Calculated properties

Formula	Space group	System	Theory	Result	lab value
NiCoFeMn	I-4m2, #119	-	LDA	N(E) within ~0.2 eV of EF 1.256 states/eV per atom; average Fermi velocity 2.375 10⁵ m/s; spin polarisation near the Fermi level 33.24 %; largest local magnetic moment (spin contribution) 1.870 Bohr magnetons	-
C4N5S3	P-1, #2	external pressure of 4.5 GPa	r2SCAN+rVV10	average volume per atom 12 Å^3/atom	C4N5S3 (P21/c) at ambient pressure: volume 13.66 Å³/atom (293 K, diffraction)
C7H4I2O	P2_1, #4	-	rVV10	average volume per atom 15 Å^3/atom	-
In2Ru2Mg3	R-3m, #166	-	HSE06	incompressibility 93 GPa	-
GaTl2Cs3O6	C2/m, #12	+1.5% (010) biaxial strain	LDA	calculated Eg 1.2 eV	-
Al3Fe2Si	Fd-3m, #227	-	BEEF-vdW	average volume per atom 13 Å^3/atom	-
C14H8S2	P21/c	at 8 GPa	GW (G0W0@PBEsol)	calculated minimum direct band gap 2.967 eV	-
C22H24O4	P-1	-	r2SCAN+D3(BJ)	formation energy -0.2 eV/atom	-
CrNa3I6	P-31c, #163	-	PET-OMat-S (machine-learned potential)	formation energy -1.0 eV/atom	-
CuAl2O4	P-42m	-	PBEsol	N(E) within ~0.2 eV of EF 0.512 states/eV per atom; spin polarisation near the Fermi level -99.74 %; shear modulus (VRH average) 26.97 GPa; E_VRH 75.07 GPa; elastic modulus C11 141.9 GPa; elastic modulus C12 135.5 GPa	-
Al8CoTa2Ti	Pmm2, #25	-	PET-OMat-S (machine-learned potential)	frequency of the lowest Γ-point optical mode (negative values denote imaginary frequencies) 82.83 1/cm	-
Mn5PtNi2	I4/mmm	-	PET-OMat-S (machine-learned potential)	incompressibility 166 GPa	-